## F$_{7}$NpTl$_{3}$ [Cm]
r2SCAN+U results
nearest neighbours (Np–F): 2.18 Å
nearest neighbours (Tl–F): 2.51 Å

## Ti2Fe3Ge [P63/mmc]
r²SCAN results
reflectance (450 nm): 54 %
reflectance (550 nm): 57 %
reflectance (633 nm): 57 %
reflectance (650 nm): 57 %

## MoTa$_{2}$Zr [Immm]
r²SCAN results
remark: metallic, and in good metals electrons carry most of the heat
bulk over shear modulus: 2.59
longitudinal sound speed: 4.61 km/s
transverse sound speed: 2.33 km/s
mean sound speed: 2.61 km/s
Debye temperature: 294 K
minimum lattice thermal conductivity: 0.74 W/(m K)

## AgInY [P$\bar{6}$m2]
r²SCAN results
reflectance (450 nm): 37 %
reflectance (550 nm): 50 %
reflectance (633 nm): 55 %
reflectance (650 nm): 55 %

## HfMn$_{2}$Si$_{2}$ [I4/mmm]
r²SCAN results
shear modulus: 91.5 GPa
Young's modulus: 231 GPa
Poisson ratio: 0.27
density: 8.06 g/cm³
hydrostatic bulk modulus: 164 GPa
universal anisotropy index: 1.0

## B$_{2}$CHoNi$_{2}$ [I4/mmm]
r²SCAN results
reflectance (450 nm): 52 %
reflectance (550 nm): 49 %
reflectance (633 nm): 52 %
reflectance (650 nm): 53 %

## Ag$_{4}$Al$_{2}$La [I4/mmm]
r²SCAN results
width of hyperbolic range: 0.00 eV
mean interband ε2 from 800 to 2500 nm: 30

## LaO$_{4}$SrV [I4mm]
r2SCAN+U results
gap slope with pressure: -16.6 meV/GPa
calculated gap slope with log volume: 2.54 eV
calculated least direct gap slope with log volume: 2.53 eV
log moment slope with log volume: 0.30
hydrostatic bulk modulus: 153 GPa

## Pd$_{15}$SnY$_{4}$ [P4/mmm]
r²SCAN results
colour CIELAB (L*): 76
colour CIELAB (a*): 2
colour CIELAB (b*): -7
colour CIELAB (C*): 7

## AlIrZr [Pnma]
r²SCAN results
resistivity times mean free path along worst axis: 25.2 ×10⁻¹⁶ Ω m²

## BBi$_{2}$Hf$_{6}$ [P$\bar{6}$2m]
r²SCAN results
colour CIELAB (L*): 77
colour CIELAB (a*): -2
colour CIELAB (b*): 7
colour CIELAB (C*): 7

## Br$_{3}$Ca$_{3}$Sb [Pm$\bar{3}$m]
r2SCAN+rVV10 shifted to the HSE06 gap results
direct absorption at 589 nm: 0.00 per μm
efficiency of an ideal solar cell 0.5 μm thick by direct absorption: 13.2 %

## Ti2PtC [R-3m]
r²SCAN results
states at the Fermi level per eV per atom of its element (Ti 3d): 0.79
states at the Fermi level per eV per atom of its element (Pt 5d): 0.30
states at the Fermi level per eV per atom of its element (C 2p): 0.069

## AgAuCuZn [I$\bar{4}$m2]
r²SCAN results
volume: 15.0 Å³/atom

## MgHg2CdS4 [I-42m]
r2SCAN+rVV10 results
electron mass (in the ab plane): 0.15 m_e
electron mass (along c): 0.16 m_e

## Ir$_{4}$La$_{2}$MgP$_{3}$ [P$\bar{4}$m2]
r²SCAN results
mean interband ε2 from 800 to 2500 nm: 23

## Ni2Ru3Ir6 [P-1]
r²SCAN results
calculated band gap with spin-orbit coupling: 0.00 eV

## C28H34N8O4Se2 [P-1]
r2SCAN+rVV10 results
electrons per atom (filled shells, N 2p): 3.4
band centre from the valence band top (filled shells, N 2p): -5.37 eV
electrons per atom (filled shells, Se 4p): 3.8
band centre from the valence band top (filled shells, Se 4p): -2.51 eV

## AlCMn$_{3}$ [Pm$\bar{3}$m]
r²SCAN results
plasma frequency: 2.29 eV
rms Fermi velocity: 2.22 ×10⁵ m/s
resistivity times mean free path: 23.0 ×10⁻¹⁶ Ω m²

## Cu3Zn3Te2O12 [I213]
r2SCAN+U results
calculated least direct gap: 1.98 eV
calculated band gap with spin-orbit coupling: 1.83 eV

## AlB$_{2}$Fe$_{2}$ [P4/mbm]
r²SCAN results
log moment slope with log volume: 0.61
hydrostatic bulk modulus: 254 GPa
observed: AlB2Fe2 (Cmmm): bulk modulus 162.4 GPa (298 K, mechanical resonance)

## C$_{6}$H$_{12}$N$_{2}$O$_{4}$ [P2$_{1}$]
r2SCAN+rVV10 results
volume: 8.1 Å³/atom
observed: volume 8.45 Å³/atom (153 K, diffraction)

## Au$_{2}$NbPd [P4/mmm]
r²SCAN results
states at Fermi level with spin-orbit coupling: 0.48 per eV per atom

## Ag$_{3}$La$_{2}$Zn [Pmm2]
r²SCAN results
energy of formation: -0.32 eV/atom

## Hf2In [I4/mmm]
r²SCAN results
reflectance (450 nm): 50 %
reflectance (550 nm): 55 %
reflectance (633 nm): 54 %
reflectance (650 nm): 54 %

## CIrY$_{2}$Zn [P4/mmm], recoil-free γ-ray resonance absorption by iridium-193
r²SCAN results
isomer shift against Ir metal (Ir): 1.22 mm/s

## FeCeRbS₃ [Cmcm, no. 63]
r2SCAN+rVV10 results
energy of formation: -1.58 eV/atom

## Rh$_{9}$Sn$_{2}$Ta [P4/mmm]
r²SCAN results
colour CIELAB (L*): 83
colour CIELAB (a*): 0.00
colour CIELAB (b*): 0.00
colour CIELAB (C*): 0.00

## F$_{6}$FeMgNa [P321]
r2SCAN+U results
calculated least direct gap: 4.71 eV

## ZrSi2 [Pnma]
r²SCAN results
volume: 17.0 Å³/atom
observed: ZrSi2 (Cmcm): volume 16.71 Å³/atom (diffraction)

## Ce$_{2}$FHSe$_{2}$ [P$\bar{6}$m2]
r²SCAN results
calculated band gap: 0.36 eV

## Ga$_{3}$PdSc$_{3}$Si$_{2}$ [P$\bar{6}$2m]
r²SCAN results
interband ε2 (3 eV): 19
interband ε2 (5 eV): 9.1